PdSe2 in #14, +2% biaxial strain in the (001) plane by optB88-vdW → strain energy 3.798 meV atom⁻¹, average in-plane normal stress (+ tensile, − compressive) 1.349 GPa
CoNiCuAl2 in #156, +3% shear strain between [0001] and [1-100] by DFT-HSE06 → wavenumber of the lowest-lying optical phonon at the Brillouin zone centre (negative if imaginary) 158.8 cm-1
TiGa2Al3 in #115 by TM → atomic volume 16 Å3/atom
LaAuAgGe2 in #119 by DFT-PBEsol → K_0 100 GPa
AlBPSb in #156, +2% biaxial strain in the (0001) plane, other dimensions held by SevenNet-l3i5 (machine-learned potential) → strain energy 7.732 meV atom⁻¹, average in-plane normal stress (+ tensile, − compressive) 2.972 GPa
AuAs in Cmcm by DFT-PBEsol → atomic volume 21 Å3/atom
MgZrAuAg in F-43m by EAM (force field) (remark: without LO-TO splitting) → highest phonon wavenumber at q = 0 (without LO–TO splitting) 274 cm-1
beta-GaSe in P63/mmc, -1% biaxial strain in the (10-10) plane by PET-OMat-S+D3(BJ) (machine-learned potential) → atomic volume 24 Å3/atom; vs expt.: unstrained GaSe (P63/mmc): volume 24.24 Å³/atom (diffraction)
NaAlAsH in #186 by DFT-PBEsol → K_0 37 GPa
3R-ScCuO2, -2.4% uniaxial strain along [0001] by DFT-PBEsol (remark: doubtful: two programs disagree under PBEsol) → lattice thermal conductivity in the c direction at 300 K 8.706 W m⁻¹ K⁻¹
Cs2TiF4Cl2 in #12, +1.6% biaxial strain in the (001) plane by DFT-PBEsol (remark: without LO-TO splitting) → highest phonon wavenumber at q = 0 (without LO–TO splitting) 585 cm-1
K2AlO2F in #164, on the lattice of K2RhO2F by DFT-r2SCAN → mean nearest-neighbour distance 2.310 Å, average distance from the Al site to its 6 nearest neighbors 2.094 Å
HfPbSi2CGe3 in #8 by DFT-HSE06 → computed band gap 0.0 eV
Na2InGaH4 in Amm2 by DFT-r2SCAN → wavenumber of the lowest-lying optical phonon at the Brillouin zone centre (negative if imaginary) -47.86 cm-1
IrRhCuGa in #216 by DFT-HSE06 → computed band gap 0.0 eV
Al3GaO4 in #5 by DFT-r2SCAN → average bond length from Ga to its 4 closest atoms 2.062 Å, average bond length from Al to its 4 closest atoms 1.907 Å